DFT results

crystal	symmetry	case	theory	remark	result	expt.
C6H8As2	P2_1/c	-	r2SCAN+D3(BJ)	-	CBM effective mass 0.44 m_0	-
ordered InGaBiAs0.5Sb0.5	C2	-	r2SCAN meta-GGA	-	volume 31.7 Å3/atom	-
CsBe4P3	P4/mmm	-	MACE-MPA-0 (machine-learned potential)	without LO-TO splitting	ω_max(Γ) 601 cm-1	-
SmYCo	Immm	-1% biaxial strain in the (100) plane	PBEsol+DMFT	-	largest paramagnetic-state d-shell local moment at long times 0.156 μB; maximum equal-time d-shell moment 1.423 μB; mass enhancement factor 1.132	-
Zr2TiS2Se4	P3m1	-	HSE06 hybrid DFT	-	calculated Eg 0.70 eV	-
TaAs	P63/mmc	-	rev-vdW-DF2	-	volume 21.7 Å3/atom	-
Ta3Pb	I-42m	-3% biaxial strain in the (110) plane	r2SCAN meta-GGA	-	(110) out-of-plane strain 3.849 %	-
brookite TiO2	Pbca	+2.25% shear strain between [001] and [010]	r2SCAN meta-GGA	-	average nearest-neighbour interatomic distance 1.889 Å; shortest Ti nearest-neighbour distance 1.871 Å; maximum first-shell Ti–neighbour separation r_max 2.087 Å	-
SrPb2SnTe3S	Pm	-	r2SCAN meta-GGA	-	mh* (harmonic average over directions) 0.152 m_0	-
KCdCO3Cl	P-6m2	-	DFT-LDA	-	ΔEf -1.66 eV atom⁻¹	-
TiMnIr6	P-6m2	-	DFT (PBEsol)	-	average DOS within approximately ±0.2 eV of the Fermi level 0.707 states/eV per atom; spin polarization P close to the Fermi level 25.53 %; G_VRH 186.2 GPa; aggregate Young's modulus Y (VRH) 462.5 GPa; elastic stiffness coefficient c11 584.5 GPa; elastic stiffness coefficient c12 169.3 GPa	-
Hf6GaAs2	P3	-	DFT (PBEsol)	-	calculated Eg 0.00 eV	-
TiNb2WCo2	I4mm	+3% biaxial strain in the (001) plane, other dimensions held	SOGGA	-	average DOS within approximately ±0.4 eV of the Fermi level 1.181 states/eV per atom	-
ordered Hf0.5Ti0.5GeO4	Imm2	+1.5% biaxial strain in the (001) plane, other dimensions held	DFT (PBEsol)	-	average in-plane stress (tensile positive) 6.439 GPa	-
MgAgHg2Te4	Ama2	-	SOGGA	-	volume 32.6 Å3/atom	-
C18H10Cl2O2S2	P-1	at 1 GPa	rVV10	-	volume 10.4 Å3/atom	C18H10Cl2O2S2 (P-1) at ambient pressure: volume = 11.20 Å³/atom (130 K, diffraction)
AgLiWO4	C2	C2 order	r2SCAN meta-GGA	-	volume 14.0 Å3/atom	-
ordered AlAs0.8Sb0.2	I-4	-	vdW-DF2	-	B0 53 GPa	-
Au3AgIn3Sb2	I-4m2	-	r2SCAN meta-GGA	-	ΔEf -0.12 eV atom⁻¹	-
Ru2MoNiAl4	P4mm	-	PET-OMat-S (machine-learned potential)	without LO-TO splitting	ω_max(Γ) 349 cm-1	-
Mn5Si3	P6_3/mcm	-0.5% biaxial strain in the (0001) plane	DFT (PBEsol)	doubtful: the average over energy may be far from the value at the Fermi level itself, and can even change the other way	average DOS within approximately ±0.4 eV of the Fermi level 1.178 states/eV per atom	-
CeCu2BiO2Se2	P4mm	-	r2SCAN+SOC	-	average DOS within approximately ±0.2 eV of the Fermi level 0.712 states/eV per atom; maximum atom-resolved spin moment 0.850 μB; magnitude of the largest atomic orbital magnetic moment 0.337 μB	-
Bi4SiSe8	F-43m	-	r2SCAN meta-GGA	-	volume 30.8 Å3/atom	-
IrNiPd4	Amm2	-1.5% biaxial strain in the (001) plane	DFT (PBEsol)	-	average DOS within approximately ±0.2 eV of the Fermi level 1.879 states/eV per atom; spin polarization P close to the Fermi level -36.08 %; maximum atom-resolved spin moment 0.876 μB; energy difference ΔE with respect to the unstrained lattice 7.022 meV per atom; average in-plane stress (tensile positive) -5.306 GPa	-